Calculated properties

crystal  space group  system  method  result  experiment
In₂BiSbTe₆  R3m, #160  +2% (001) biaxial strain  SevenNet-0+D3(BJ) (machine-learned potential)  atomic volume 31.7 Å³/atom  -
HfVO₄ (hafnium vanadium oxide)  Pc, #7  -  DFT (PBEsol)  DOS within ~0.4 eV of E_F 0.352 states/eV per atom; spin polarisation near the Fermi level 97.43 %  -
GaAl₂N₃ (gallium aluminum nitride)  Cm, #8  Cm ordering, 39% unlike pairs  DFT (PBE)  formation enthalpy -1.06 eV/atom  -
HgPbSSe  P3m1, #156  -  DFT (PBEsol)  direction-averaged hole mass m_h (harmonic mean) 0.713 m_e  -
Ba₂ZrTiO₆ (barium zirconium titanium oxide)  Fm-3m, #225  +0.5% uniaxial strain parallel to [110]  DFT (PBEsol)  conduction-band effective mass 0.59 m_e  -
In₃AlO₆ (indium aluminum oxide)  R3, #146  -  DFT (PBEsol)  conduction-band effective mass 0.20 m_e  -
AlGaN2  P4/mmm  +1% uniaxial strain along [110]  PBE+D3  calculated direct band gap 1.960 eV  -
Li₃PS₂Se₂  Fmm2, #42  -  DFT (PBE)  conduction-band effective mass 0.65 m_e  -
SnGeTe₂  C2/m, #12  +1.5% (100) biaxial strain  DFT (r2SCAN)  cell parameter a 22.42 Å; b-axis lattice constant 4.435 Å; cell length c 7.770 Å; calculated density 6.133 g/cm3; average nearest-neighbor distance 2.990 Å; min. Sn–1NN distance 3.019 Å  -
Al₃P₂As  P-3m1, #164  -  DFT (PBEsol)  frequency of the lowest Γ-point optical mode (negative values denote imaginary frequencies) 107.7 1/cm  -
AlIn2GaO6  R3  -  DFT (PBE)  calculated direct band gap 1.973 eV  -
Cs2HfS3  P21/m  -1.5% uniaxial strain along [001]  DFT (PBEsol)  cell parameter a 8.301 Å; b-axis lattice constant 3.866 Å; cell length c 10.65 Å; calculated density 5.289 g/cm3; average nearest-neighbor distance 2.754 Å; min. Hf–1NN distance 2.386 Å  -
EuFe₂As₂ (europium iron arsenide)  I4/mmm, #139  -  MACE-MPA-0 (machine-learned potential)  formation enthalpy -0.59 eV/atom  -
Tl₂Pt₁₀AsP  Pmmm, #47  uniaxially strained by -2.4% along [100], zero transverse strain  revPBE  calculated bandgap 0.00 eV  -
WTiMo₂Te₈ (tungsten titanium molybdenum telluride)  Pmm2, #25  +1.5% uniaxial strain parallel to [100]  rev-vdW-DF2  maximum distance from Ti to its first-shell neighbors 2.792 Å; average lateral strain -0.442 %  -
LaSb₂ (lanthanum antimonide)  Cmcm, #63  -0.5% (001) biaxial strain  DFT (PBEsol)  maximum distance from La to its first-shell neighbors 3.632 Å; ε_⊥ (normal to the (001) plane) 0.475 %  -
HfTi₂NbN₄ (hafnium titanium niobium nitride)  P4mm, #99  +0.75% (100) biaxial strain  PET-MAD-S 1.6 (machine-learned potential)  E_strain 1.524 meV atom⁻¹; mean in-plane stress (negative in compression) 3.024 GPa  -
LuYO3  P3m1  -  DFT-LDA  bulk modulus K 173 GPa  -
Mn-Au compound MnAu₂  I4/mmm, #139  -  revPBE  net magnetization 1.34 μ_B/atom  saturation moment per atom = 1.16 μB (tetragonal, in a saturating field, field-induced ferromagnetic state, extrapolated to infinite field and 0 K, magnetization)
Pb5STe4  I4/mmm  +2% biaxial strain in the (001) plane  DFT (PBEsol)  cell parameter a 4.585 Å; cell length c 31.58 Å; calculated density 7.894 g/cm3; average nearest-neighbor distance 3.100 Å; min. Te–1NN distance 3.145 Å; maximum distance from Te to its first-shell neighbors 3.301 Å  -
InGa₂AlO₆ (indium gallium aluminum oxide)  Cm, #8  +1.5% (001) biaxial strain  DFT (PBEsol)  cell parameter a 12.70 Å; b-axis lattice constant 3.159 Å; cell length c 5.824 Å; calculated density 5.499 g/cm3; average nearest-neighbor distance 1.863 Å; min. In–1NN distance 2.091 Å  -
Sn₃GeO₄  Cm, #8  pressure: 6 GPa  HSE06@PBE  calculated direct band gap 2.140 eV  -
AuO2  Cmcm  +3% biaxial strain in the (001) plane, other dimensions held  r2SCAN+rVV10  calculated bandgap 0.00 eV  -
Cu₂CoSnS₄ (copper cobalt tin sulfide)  Fmm2, #42  +2% uniaxial strain parallel to [001]  DFT (PBEsol)  atomic volume 18.8 Å³/atom  unstrained Cu2CoSnS4 (I-42m): volume = 19.63 Å³/atom (diffraction)
KScSn₂O₆ (potassium scandium tin oxide)  Pmm2, #25  +1.5% (010) biaxial strain  DFT (PBE)  conduction-band effective mass 0.29 m_e  -
Co-Al compound Co₂Al₅  P6₃/mmc, #194  +1.5% (0001) biaxial strain  EAM (force field)  E_strain 1.543 meV atom⁻¹; mean in-plane stress (negative in compression) 1.266 GPa  -
In₄NPAs₂  Cm, #8  +2% equibiaxial strain in (001), other strain components zero  DFT (PBE)  average nearest-neighbor distance 2.437 Å; min. In–1NN distance 2.222 Å; maximum distance from In to its first-shell neighbors 2.772 Å  -
rock-salt YSe  Fm-3m  -  DFT-LDA  atomic volume 22.4 Å³/atom  volume = 23.19 Å³/atom (diffraction)
TaNbAs2  Imm2  -1% biaxial strain in the (001) plane  PET-OMat-S (machine-learned potential)  atomic volume 17.6 Å³/atom  -
HfZrO4  P21  -  CHGNet 0.3.0 (machine-learned potential)  atomic volume 11.5 Å³/atom  -
W₂VCN₂  P3m1, #156  pressure: 2 GPa  DFT-LDA  DOS within ~0.4 eV of E_F 0.546 states/eV per atom  -
K2TaNbO6  Pm  -0.75% biaxial strain in the (001) plane  DFT (PBEsol)  maximum distance from K to its first-shell neighbors 2.921 Å; ε_⊥ (normal to the (001) plane) 0.814 %  -